Computed values

Task: estimate the revPBE result for manganese bismuth chloride (Mn2BiCl) (P3m1, #156) (at 1.5 GPa).
Answer: maximum spin magnetic moment on a single atom 3.970 μ_B

Q: What does DFT (PBE) give for chromium iron hafnium germanide (CrFeHfGe2) (Pbcm, #57)?
A: The maximum spin magnetic moment on a single atom is 0.250 μ_B.

Q: What does r2SCAN meta-GGA give for Co1 F2 O2 Te1 (C2/c, #15)?
A: The maximum spin magnetic moment on a single atom is 2.740 μ_B.

Task: estimate the DFT (PBEsol) result for strontium cerium tungsten sulfide (Sr2CeWS6) (P4/mmm, #123) (remark: doubtful).
Answer: maximum spin magnetic moment on a single atom 0.293 μ_B

Task: estimate the r2SCAN meta-GGA result for MnPS3 (C2/m) (+2.25% uniaxial strain along [010]) (remark: doubtful: the result may have an error that comes from the set-up or the analysis).
Answer: maximum spin magnetic moment on a single atom 4.396 μ_B
Experimentally, unstrained MnPS3 (C2/m) has an ordered moment of 4.43 μB (for Mn, by neutron diffraction).

Q: What does DFT (PBE) give for lithium copper tungsten oxide (Li2CuW2O8) (P-1, #2) ([100] axis strained uniaxially by +1.5%)?
A: The maximum spin magnetic moment on a single atom is 0.596 μ_B, the strain energy is 0.727 meV per atom and the σ (uniaxial, tension positive) is 1.672 GPa.
Experimentally, unstrained Li2CuW2O8 (P-1) has an ordered moment of 0.65 μB (for Cu, 1.5 K, neutron powder diffraction).

Task: estimate the DFT (PBE) result for lithium nickel arsenide (Li5Ni9As7) (P-6, #174).
Answer: maximum spin magnetic moment on a single atom 0.000 μ_B

Task: estimate the PBE+U result for barium strontium manganese oxide (BaSr3Mn4O12) (P-6m2, #187).
Answer: maximum spin magnetic moment on a single atom 3.000 μ_B